1. NaLiZn3Te4 (sodium lithium zinc telluride) [F-43m], (2,2) superlattice: PBE hole conductivity effective mass (directional harmonic mean) 0.246 m_0
2. CuCoNiGe2 (copper cobalt nickel germanide) [Pm], (2,2) superlattice: r²SCAN near-Fermi-level density of states (DOS, window half-width ≈ 0.4 eV) 0.516 states/eV per atom
3. Sn2Si2CGe3 [Pmm2]: r²SCAN near-Fermi-level density of states (DOS, window half-width ≈ 0.4 eV) 0.088 states/eV per atom
4. PdBrCl [R-3m], (2,2) superlattice: rev-vdW-DF2 (remark: doubtful) near-Fermi-level density of states (DOS, window half-width ≈ 0.4 eV) 1.434 states/eV per atom
5. Zr2TaTiSi4 (zirconium tantalum titanium silicide) [Pm], (2,2) superlattice: PBEsol average volume per atom 16.1 Å3/atom
6. C, two-dimensional crystal, parallel bilayer, C-on-C stacking: r2SCAN+rVV10 (remark: doubtful) WF 4.30 eV
7. NbMoSe4 (niobium molybdenum selenide) [Cm]: r2SCAN+D3(BJ) mass density 6.657 g/cm³, average nearest-neighbor distance 2.545 Å, unit cell dimension a 12.81 Å, unit cell dimension b 3.388 Å, c 5.873 Å, lattice parameter β (conventional cell) 98.87 deg
8. SnZnSe2, sheet, two layers, parallel, Se over a hollow: LDA calculated smallest valence-to-conduction band gap at the same k-point 0.791 eV
9. ferroelectric LiNbO3: GW (G₀W₀@PBE) calculated electronic band gap 5.03 eV [measured: optical gap 3.81 eV (optical absorption)]
10. MoSe2 (molybdenum selenide), two-dimensional crystal: r2SCAN+rVV10 electron affinity 3.86 eV
11. Sb2FeGaO6 [R3]: PBE (remark: not the ground state) average volume per atom 13.5 Å3/atom
12. SnSSe, two-dimensional crystal, double layer, interlayer rotation 180°, Se–Se eclipsed across the interface: rev-vdW-DF2 calculated smallest valence-to-conduction band gap at the same k-point 1.152 eV
13. VMoN2 (vanadium molybdenum nitride) [P-3m1]: PBE average volume per atom 9.4 Å3/atom
14. Zr4C2SeS [P-6m2], 1 + 1 superlattice: PBEsol average volume per atom 15.4 Å3/atom
15. wurtzite AlN [P63mc]: PBE average electron effective mass 0.29 m_0
16. ordered Na0.5Li0.5Te [P3m1]: PBEsol E_f -0.65 eV/atom
17. LiAg intermetallic [R-3m], (1,1) superlattice: PBE ρ × λ parallel to the c axis 11.14 10⁻¹⁶ Ω m²
18. Pt2Ni2GeSi3 [Pm]: PBEsol average volume per atom 13.6 Å3/atom
19. In2AlAs2Sb [P3m1]: PBEsol average volume per atom 28.5 Å3/atom
20. HfSTe, sheet, two layers, parallel, Te over S: LDA (VWN) near-Fermi-level density of states (DOS, window half-width ≈ 0.2 eV) 0.241 states/eV per atom
21. Sb3AlAs2P2 [Pmm2], (1,1) superlattice: MACE-MPA-0 (machine-learned potential) arithmetic mean of the Voigt and Reuss shear moduli 12.61 GPa, VRH Young's modulus 34.54 GPa, maximum zone-centre phonon frequency ω_max of the modelled cell 336.0 1/cm, νH 0.370, polycrystalline longitudinal elastic wave velocity vl 3.462 km s⁻¹, speed of sound (shear waves, polycrystal) 1.573 km s⁻¹
22. InSbTe3, two-dimensional crystal, 180°-twisted bilayer with Te directly above non-interfacial Te: r²SCAN (remark: doubtful: the k-points may have missed a band edge, or a crossing of bands) valence band maximum below the vacuum level 4.64 eV
23. AsSbSe2Te, two-dimensional crystal, double layer, interlayer rotation 180°, Se–Se eclipsed across the interface: PBE+D3(BJ) (remark: doubtful) electron affinity 4.86 eV
24. H2Cd2O2BrCl [P3m1], (1,1) superlattice: SevenNet-l3i5 (machine-learned potential) E_f -1.05 eV/atom